Calculated properties

crystal; symmetry; case; functional; remark; result; expt.
ScIn₂Al₂N₅; R3m; Cd dopant on an Al site (site 1 of 2), 16.7% Cd doping; PBEsol; -; "lattice constant a 3.363 Å; lattice constant c 41.44 Å; mean distance from the doped site to its 4 nearest neighbours 2.259 Å; change in volume per atom 2.610 %"; -
CuGaSSe; Cc; (010) surface, 11.7 Å film; PBE; -; "mean distance to the nearest neighbour 2.310 Å; distance between the film's outermost nuclei 10.35 Å; shortest distance between two atoms 2.201 Å"; -
(100)-oriented rutile titanium dioxide surface; P4₂/mnm; film thickness 9.3 Å; PBE; -; computed band gap 2.4 eV; bulk TiO2 (rutile, P42/mnm): band gap = 3.0 eV (direct)
(010)-oriented silver sulfide surface; Cmcm; film thickness 10.4 Å; HSE06@PBE; -; computed band gap 2.5 eV; bulk Ag2S (monoclinic phase I (distorted anti-PbCl2 type), P21/c): band gap = 0.9 eV (synchrotron IR transmission)
(010)-oriented LiInF₄ surface; Pbcn; film thickness 11.7 Å; PBEsol+D3; -; ionization potential 9.2 eV; -
Ti2C; Fd-3m; -; PBEsol; -; "lattice constant a 8.550 Å; density 4.580 g/cm³; mean distance to the nearest neighbour 2.089 Å; shortest distance between two atoms 2.089 Å"; a = 8.6 Å (ordered carbon vacancies, 33 at.% C)
Rb₂AlGaO₄; I-4m2; -; SevenNet-0+D3(BJ) (machine-learned potential); -; energy of mixing from RbAlO2 and RbGaO2 in the Fd-3m structure -5.310 meV/atom; -
(110)-oriented sodium carbide surface; I4₁/acd; film thickness 9.5 Å; AM05; -; computed smallest direct gap 3.444 eV; -
Pb₂SO; Pmc2₁; -; rVV10; doubtful: the cell and its end members may not have kept one structure; energy of mixing from PbO and PbS in the Pbcm structure 147.4 meV/atom; -
(110)-oriented ZrPtSi surface; F-43m; film thickness 6.5 Å; PBE; -; surface energy 2.0 J/m²; -
(001)-oriented CoFe surface; Cmme; film thickness 7.9 Å; PBEsol; -; net magnetic moment 2.2 μB per atom; -
ordered In₀.₇₅Ga₀.₂₅Se; Pm; -; PBE+D3(BJ); -; mean electron effective mass 0.07 electron masses; -
In₂Ga₂Sb₃P; R3m; -; PET-MAD-S 1.6 (machine-learned potential); doubtful: the cell and its end members may not have kept one structure; energy of mixing from InGaP2 and InGaSb2 in the R3m structure 83.64 meV/atom; -
(100)-oriented Ta₂CN surface; Imm2; film thickness 6.0 Å; PW91; doubtful: it includes the strain energy of another functional's geometry; surface energy 3.0 J/m²; -
(11-20)-oriented lanthanum yttrium oxide surface; P3m1; film thickness 9.5 Å; BLYP; -; electron affinity 1.2 eV; -
(100)-oriented MnP-type nickel germanide surface; -; film thickness 5.3 Å; PBE; -; work function 4.5 eV; -
Sc₂Ni₂SnTe; R3m; neutral interstitial H atom, 24-atom cell, μi = μi(pure element); MACE-MPA-0 (machine-learned potential); -; formation energy 0.1 eV; -
TaMoS₂Se₂; P-6m2; As dopant on a Se site, 1 out of 8; r2SCAN; doubtful; density of states within about 0.4 eV of the Fermi level 0.496 states/eV per atom; -
TiCrSb₂; P-3m1; -; r2SCAN; doubtful; "density of states within about 0.2 eV of the Fermi level 0.354 states/eV per atom; mean Fermi velocity 2.821 10⁵ m/s; spin polarisation near the Fermi level -23.69 %; largest spin moment on one atom 2.782 μB"; -
cattierite (cobalt disulfide); -; (001) surface, film thickness 5.4 Å; PBEsol; -; surface energy 0.6 J/m²; -
Ga₂AsN; Cm; -; LDA; doubtful: it includes the strain energy of another functional's geometry; energy of mixing from GaN and GaAs in the P63mc structure 183.5 meV/atom; -
(010)-oriented ordered Sn₀.₅Si₂.₅C surface; Cm; film thickness 7.1 Å; PBE; -; "mean distance to the nearest neighbour 2.013 Å; distance between the film's outermost nuclei 6.642 Å; shortest distance between two atoms 1.810 Å"; -
thallium; -; slab cut parallel to the (0001) plane, ~14 Å thick; LDA; -; computed band gap 0.0 eV; -
In₂AlPAs₂; Cm; -; PBE; without LO-TO splitting; highest zone-center phonon frequency 394 cm⁻¹; -